First-principles data

DFT-r2SCAN run on tetragonal SbSe3Sm4 (I4/mmm) finished: total magnetic moment per atom = 2.87 μ_B/atom
optPBE-vdW run on rhombohedral Ge4Ni2Pt (R-3m) finished: density of electronic states g(E) within roughly 0.2 eV on either side of the Fermi level = 0.380 states/eV per atom
PBE0@PBE run on demicheleite-(I) (BiSI) (Pnma) finished: calculated lowest direct band-gap energy E_dir = 3.173 eV [lab value: smallest direct gap 1.63 eV (room-temperature photoluminescence peak)]
DFT-HSE06 run on tetragonal InSiTi2 (P4/mmm) finished: calculated Eg = 0.00 eV
r²SCAN+D3(BJ)-ATM run on C4H6N2Te4 (P-1), at 1 GPa finished: harmonic mean of the directional hole effective masses = 0.614 m₀
WC run on orthorhombic Al4N2PSb (Amm2) finished: calculated Eg = 0.00 eV
DFT-HSE06 run on rhombohedral Mg3Pd8Pt (R-3m) finished: calculated Eg = 0.00 eV
PBEsol+SOC run on triclinic C12H11Cl3CoN6 (P-1) finished: total magnetic moment per atom = 0.09 μ_B/atom
DFT-HSE06 run on Y3IrZn2 (P4/mmm) (remark: doubtful: it includes the strain energy of another functional's geometry) finished: formation enthalpy = -0.61 eV/atom
WC run on hexagonal Ge2PtTi6 (P-62m) finished: volume per atom = 16.1 A^3/atom
DFT-r2SCAN run on hexagonal silicon dioxide (SiO2) (P6322), -2.4% strain along [0001], no Poisson relaxation finished: calculated Eg = 6.13 eV [lab value: unstrained SiO2 (phase not stated): band gap 9.0 eV (indirect)]
DFT-PBEsol run on Ta2Ru4NiRh (P4/mmm) finished: density of electronic states g(E) within roughly 0.2 eV on either side of the Fermi level = 0.945 states/eV per atom